half-Heusler ErPdSb was studied in BEEF-vdW, where its unit cell dimension a equals 6.599 Å. When it is measured, a = 6.472 Å (single crystal, single-crystal X-ray diffraction).
alpha-MnAs in P63/mmc was studied in AM05, where its spin magnetic moment μ_S on the manganese atom equals 2.32 Bohr magnetons and its spin magnetic moment μ_S on the arsenic atom equals 0.07 Bohr magnetons. As measured, it has an ordered moment of 3.3 μB (for Mn, 4 K, neutron diffraction) and an ordered moment of 0.23 μB (NiAs type, for As, antiparallel to Mn moment, ferromagnetic state, neutron diffraction).
Within QSGW with the vertex, Li2 O6 Te1 W1 in P2_1/c, #14 (on the r2SCAN structure) is found to have a calculated min. direct gap of 6.43 eV.
chalcopyrite zinc tin arsenide was studied in vdW-DF3-opt2, where its bulk elastic modulus equals 56 GPa.
Magnéli phase V5O9 was studied in HSE06+D3, where its unit cell dimension a equals 5.456 Å, its unit-cell edge length b equals 6.877 Å, its c equals 8.345 Å, its unit-cell parameter α equals 70.76 deg, its lattice parameter β equals 74.68 deg and its unit-cell parameter γ equals 72.18 deg. In the lab, it shows a = 5.47 Å (four-circle X-ray diffraction, on the paper's own axes).
Within PBE0, orthorhombic palladium diselenide in Pbca, #61 is found to have a mean atomic volume of 24.8 Å^3/atom. In the lab, PdSe2 (Pbca) shows a volume of 21.20 Å³/atom (diffraction).
Within RPBE, ZnAs in Pbca is found to have a unit cell dimension a of 5.816 Å, a unit-cell edge length b of 7.408 Å and a c of 7.735 Å. When it is measured, a = 5.661, b = 7.277, c = 7.56 Å (100 K, diffraction, on the paper's own axes).
Within r2SCANh, zircon dysprosium vanadate is found to have a bulk elastic modulus of 148 GPa. In experiments on it, the bulk modulus is 140 GPa (from the elastic constants).
Within revPBE+D3, antifluorite lithium oxide is found to have a mean atomic volume of 7.5 Å^3/atom. In the lab, Li2O (Fm-3m) shows a volume of 8.23 Å³/atom (diffraction).
β-triniobium octabromide was studied in r2SCAN+D4 (remark: in its own antiferromagnetic order), where its magnetization M equals 0.00 μ_B/atom.
Within vdW-DF2, LiAlO2 in P41212 is found to have an E_f of -3.14 eV per atom. Experiment gives it a formation enthalpy of -1188.7 kJ/mol (γ, 298.15 K, solution calorimetry).
Within rVV10, delafossite palladium cobaltate is found to have a unit cell dimension a of 2.881 Å and a c of 17.992 Å. In the lab, it shows a = 2.83, c = 17.743 Å (delafossite).
potassium magnesium carbonate in R-3m, #166 was studied in revPBE, where its mean atomic volume equals 13.5 Å^3/atom.
hcp titanium was studied in optB86b-vdW, where its modulus of elasticity in shear (isotropic) equals 47.1 GPa, its orientation-averaged Young's modulus equals 125 GPa, its ν (polycrystalline) equals 0.323, its elastic constant C11 equals 183 GPa, its elastic constant C12 equals 85.4 GPa and its elastic constant C13 equals 81.5 GPa. When it is measured, the shear modulus is 45.6 GPa (α), the Young's modulus is 120 GPa (hcp), the Poisson's ratio is 0.34 (hcp), the C11 is 162.4 GPa (hcp, single crystal, 298 K), the C12 is 92 GPa (hcp alpha, single crystal, ultrasonic) and the C13 is 69 GPa (hcp alpha, single crystal, ultrasonic).
Within HSEsol, BaTe4O9 in C2/c is found to have a calculated band gap of 4.29 eV.
Within rev-vdW-DF2, double perovskite cesium sodium bismuth chloride is found to have a calculated band gap of 3.70 eV. Experiment gives it an optical gap of 3.42 eV (UV-vis absorption).
orthorhombic gadolinium aluminate was studied in vdW-DF3-opt2, where its E_f equals -3.54 eV per atom. In the lab, GdAlO3 (Pnma) shows a formation enthalpy of -1785 kJ/mol (perovskite, 298 K).
Within SCAN, Rh1 Sn2 in I4/mcm, #140 is found to have a unit cell dimension a of 6.408 Å and a c of 5.672 Å. Measurements on Rh1 Sn2 (I4/mcm) find a = 6.398, c = 5.643 Å (CuAl2 type (C16), high-temperature modification, X-ray diffraction).
Within B3LYP, potassium tetracyanozincate in Fd-3m, #227 is found to have a unit cell dimension a of 12.724 Å. As measured, it has a = 12.565 Å (spinel).
yellow indium(I) chloride was studied in PBE+D3, where its unit cell dimension a equals 12.241 Å. Measurements on InCl (P213) find a = 12.368 Å (diffraction).
Within LAK, Ba3 Se7 Th1 in Imm2, #44 is found to have a mean atomic volume of 33.4 Å^3/atom.
Ba1 Cu1 Dy2 O5 in Pnma, #62 was studied in revPBE, where its electronic contribution to the dielectric constant equals 6.26.
Within DFT (PBEsol), CdCl2-type NiI2 in R-3m (on the r2SCAN+U+rVV10 structure) (remark: on the structure from r²SCAN+U+rVV10) is found to have an electronic contribution to the dielectric constant of 11.6.
Bi1 Mg2 O6 V1 in Pnma, #62 was studied in hybrid DFT (HSE06) (remark: of the electrons alone, at long wavelengths), where its refractive index n equals 1.88 and its birefringence δ equals 0.141.
Within DFT (PBEsol), potassium tantalate in Pm-3m, #221 is found to have a unit cell dimension a of 3.985 Å. Experimentally, KTaO3 (Pm-3m) has a = 3.99 Å (cubic perovskite, 298 K).
Within revTPSS, omeiite (OsAs2) in Pnnm, #58 is found to have a unit cell dimension a of 5.426 Å, a unit-cell edge length b of 6.198 Å and a c of 2.996 Å. As measured, OsAs2 (Pnnm) has a = 5.406, b = 6.175, c = 2.994 Å (298 K, diffraction, on the paper's own axes).
phenakite (beryllium silicate) was studied in optB88-vdW, where its E_f equals -3.02 eV per atom. Measurements on it find a formation enthalpy of -2143.1 kJ/mol (phenakite, 298 K).
ScSI in Pmmn was studied in SCAN, where its unit cell dimension a equals 3.915 Å, its unit-cell edge length b equals 5.072 Å and its c equals 9.276 Å.
Within hybrid DFT (HSE06), monoclinic indium tantalate (on the r2SCAN structure) is found to have a calculated band gap of 5.29 eV.
Within AM05, ottemannite tin sesquisulfide is found to have a unit cell dimension a of 9.038 Å, a unit-cell edge length b of 3.755 Å and a c of 14.110 Å. Measurements on Sn2S3 (Pnma) find a = 8.864, b = 3.747, c = 14.02 Å (diffraction, on the paper's own axes).
Na2 O12 Se4 Zn3 in C2/c, #15 (on the r2SCAN structure) was studied in HLE17, where its calculated band gap equals 4.40 eV.
Within G₀W₀@HSE06, monoclinic germanium phosphide (on the r2SCAN+rVV10 structure) is found to have a calculated band gap of 1.33 eV. Experimentally, GeP (C2/m) has a band gap of 0.9 eV.